Simulation summary

rhombohedral AgInTe2 (space group No. 160)
functional: LDA
DOS within ~0.2 eV of EF: 0.199 states/eV per atom
Fermi-surface average of vF: 3.470 10⁵ m/s

tetragonal ZrAuCd2 (space group No. 123)
functional: WC
DOS within ~0.2 eV of EF: 0.827 states/eV per atom
Fermi-surface average of vF: 4.344 10⁵ m/s

hexagonal BaNiGa (space group No. 187)
functional: PBEsol
DOS within ~0.2 eV of EF: 0.931 states/eV per atom
Fermi-surface average of vF: 3.587 10⁵ m/s
free-carrier plasma energy averaged over all directions: 4.253 eV
intraband plasma energy for polarisation parallel to the basal plane: 4.581 eV
c-axis Drude plasma frequency: 3.506 eV
direction-averaged resistivity scaling figure of merit (ρ0λ): 13.68 10⁻¹⁶ Ω m²

tetragonal Ta5Ni2 (space group No. 139), using the Ta5Pd2 cell parameters
functional: HSE06
DOS within ~0.2 eV of EF: 0.793 states/eV per atom

hexagonal Ta2P3 (space group No. 187), using the Mo2P3 cell parameters
functional: rev-vdW-DF2
DOS within ~0.2 eV of EF: 0.564 states/eV per atom

ZnSc2O (space group R3m)
functional: r2SCAN+rVV10
DOS within ~0.2 eV of EF: 0.731 states/eV per atom
Fermi-surface average of vF: 2.559 10⁵ m/s

BaPtS (space group P63/mmc)
functional: PBEsol
DOS within ~0.2 eV of EF: 0.158 states/eV per atom

Heusler TaCo2Al, -2.25% biaxial strain in (001), no Poisson relaxation
functional: r2SCAN+rVV10
DOS within ~0.2 eV of EF: 0.202 states/eV per atom
Fermi-surface average of vF: 4.865 10⁵ m/s
electron spin polarization in an energy window around EF: 100 %
largest single-site spin moment (m_max): 1.129 μB
energy difference ΔE with respect to the unstrained lattice: 21.46 meV atom⁻¹
⟨σ∥⟩ (tension positive): -12.45 GPa
measured: unstrained TaCo2Al (Fm-3m): ordered moment = 0.75 μB (for Co)

VPdGa (space group P-62m)
functional: r2SCAN
DOS within ~0.2 eV of EF: 0.852 states/eV per atom
electron spin polarization in an energy window around EF: 60.16 %
largest single-site spin moment (m_max): 1.858 μB

tetragonal Zr3RhNi2 (space group No. 123)
functional: WC
DOS within ~0.2 eV of EF: 1.100 states/eV per atom

tetragonal CdPt5P (space group No. 123)
functional: LDA
DOS within ~0.2 eV of EF: 0.434 states/eV per atom

Ir2Ni2GeSi (space group P4mm)
functional: WC
DOS within ~0.2 eV of EF: 0.861 states/eV per atom

orthorhombic Ta5Fe (space group No. 65)
functional: HSE06
DOS within ~0.2 eV of EF: 0.587 states/eV per atom

Sc3RuAl3Sn2 (space group P-62m)
functional: optB88-vdW
DOS within ~0.2 eV of EF: 0.336 states/eV per atom

trigonal Ta2NbTi3C3 (space group No. 156), using the Ta2NbMo3C3 cell parameters
functional: HSE06
DOS within ~0.2 eV of EF: 0.758 states/eV per atom

orthorhombic Hf4C3N (space group No. 65)
functional: HSE06
DOS within ~0.2 eV of EF: 0.127 states/eV per atom